Calculated properties

When cubic BaFeO3 in No. 221 (-1.2% uniaxial strain parallel to [111]) is calculated with PBEsol, the volume is 11.8 Å³ per atom. Experimentally, unstrained BaFeO3 (R3m) has a volume of 13.08 Å³/atom (293 K, diffraction).